Simulation summary

Crystal	Symmetry	Case	Method	Remark	Result	experiment
LaTa3O9	C2/m	+1.6% [001] uniaxial strain	DFT-PBEsol	-	V/N 14 Å^3/atom	unstrained LaTa3O9 (Pnma): volume = 12.11 Å³/atom (diffraction)
Sc3InGa2N6	P3m1	(0001)-plane biaxial strain: -1.2%	DFT-r2SCAN	-	lattice parameter a 3.115 Å; length of lattice vector c 15.29 Å; D_calc 6.114 g/cm^3; mean nearest-neighbor separation 2.187 Å; smallest first-neighbour distance of scandium 2.207 Å; d_max from Sc to its first coordination shell 2.228 Å	-
rocksalt GaN	-	-	DFT (LDA)	-	energy difference ΔE with respect to the wurtzite phase 452.7 meV/atom	-
CrTiCN	R3m	-	PET-OMat-S (machine-learned potential)	-	bulk modulus B 217 GPa	-
CsHClF	Ima2	-1% biaxial strain in the (010) plane	DFT-PBEsol	-	lattice parameter a 8.242 Å; unit-cell parameter b 6.969 Å; length of lattice vector c 6.623 Å; D_calc 3.289 g/cm^3; mean nearest-neighbor separation 1.748 Å; smallest first-neighbour distance of fluorine 1.031 Å	-
Bi3Sb	R3m	+1% biaxial strain in the (0001) plane	DFT-PBEsol	-	lowest ω_opt(Γ) (< 0 if imaginary) 48.67 1/cm	-
CuBiSCl2	Cmcm	-2% uniaxial strain along [010]	MACE-MPA-0 (machine-learned potential)	without LO-TO splitting	highest-frequency Γ mode without LO–TO splitting 328 1/cm	-
Hf2TaNb2C5	C2/m	+2.25% shear strain between [100] and [010]	PET-OMat-S (machine-learned potential)	-	strain energy E_s 4.024 meV/atom; shear stress σ_s 4.876 GPa	-
NaLaZr2O6	P4/mmm	P = 12 GPa	DFT-PBE	doubtful	orientationally averaged effective hole mass (harmonic average) 1.426 m_0	-
Na2ClBr	P4/mmm	-	DFT-PBE	-	elastic stiffness constant C11 70.04 GPa; elastic stiffness constant C12 0.60 GPa; elastic stiffness constant C13 1.10 GPa; elastic stiffness constant C33 68.27 GPa; elastic stiffness constant C44 -4.11 GPa	-
Ti3Ir3GeSi2	P-62m	-	PET-OMat-S (machine-learned potential)	-	elastic stiffness constant C44 83.32 GPa; VRH Poisson's ratio 0.321; polycrystalline longitudinal sound velocity 5.428 km/s; transverse wave speed c_T in a polycrystalline solid 2.785 km/s; Debye temperature from elastic wave velocities 376.5 K	-
Rb3HI2	P4/mmm	-	DFT (LDA)	-	V/N 44 Å^3/atom	-
WVS4	P-6m2	-	PBE+D3(BJ)	-	V/N 17 Å^3/atom	-
IrWO5	Amm2	+2% [010] uniaxial strain	DFT-r2SCAN	-	lattice parameter a 3.757 Å; unit-cell parameter b 3.999 Å; length of lattice vector c 12.28 Å; D_calc 8.212 g/cm^3; mean nearest-neighbor separation 1.893 Å; smallest first-neighbour distance of oxygen 1.780 Å	-
Hf3BC2	I4/mmm	-	DFT-PBE	-	enthalpy of formation -0.8 eV per atom	-
ZnGa2O4	-	2D form	DFT-HSE06	-	theoretical lowest direct bandgap 2.321 eV	-
TaNbN	P4/nmm	-	MACE-MPA-0 (machine-learned potential)	-	enthalpy of formation -0.7 eV per atom	-
PbBeS2	I4/mcm	-	DFT (LDA)	-	enthalpy of formation -0.7 eV per atom	-
ScTaO4	P-4m2	at the lattice parameters of VTaO4	AM05	doubtful	electron effective mass 0.61 m_0	-
ZrAs	P63/mmc	initially NiAs-type	DFT-PBEsol	-	electronic density of states near the Fermi level (within about 0.2 eV) 0.608 states/eV per atom; Fermi velocity averaged over the Fermi surface 4.178 10⁵ m/s; energy relative to the P63/mmc phase 82.13 meV/atom	-
ScZnInO4	R3m	-	DFT-PBE	without LO-TO splitting	highest-frequency Γ mode without LO–TO splitting 628 1/cm	-
CoZnSe2	Cm	-	DFT-PBEsol	-	mean distance d_avg of the 4 nearest atoms from the Se site 2.380 Å	-
2H-WTe2	-	-	optB88-vdW	-	V/N 27 Å^3/atom	-
W5Mo2N7	P-6m2	-	DFT-r2SCAN	-	V/N 10 Å^3/atom	-
AlPO4	I-4	(001)-plane biaxial strain: -0.75%	DFT-r2SCAN	-	strain component in the direction normal to (001) 0.344 %	-
Sb2S3	Pnma	-	r²SCAN+D3(BJ)	doubtful: it includes the strain energy of another functional's geometry	enthalpy of formation -0.4 eV per atom	formation enthalpy = -34.656 kcal/mol (antimonite, 298 K)
ordered GdGe0.5Si1.5	Pnma	-	PBE+U	-	maximum local spin moment 6.910 μ_B	-
PbSi3C2Ge2	Pmm2	-	DFT-PBEsol	-	V/N 18 Å^3/atom	-
TiGeO4	Pmmm	-1% [100] uniaxial strain	rigid-ion Morse (force field)	-	strain energy E_s 1.325 meV/atom; uniaxial stress σ (positive in tension) -4.306 GPa	-
ordered Sn2.5Ge0.5C2	R3m	-	vdW-DF-C09	-	electronic density of states near the Fermi level (within about 0.2 eV) 0.154 states/eV per atom	-
BAlN2	R3m	-	PET-OMat-S (machine-learned potential)	-	V/N 8 Å^3/atom	-
WVO4	I-4m2	-	DFT-PBE	-	D_calc 6.778 g/cm^3; mean nearest-neighbor separation 1.966 Å; lattice parameter a 3.912 Å; length of lattice vector c 9.565 Å; mean distance d_avg of the 6 nearest atoms from the W site 1.966 Å	-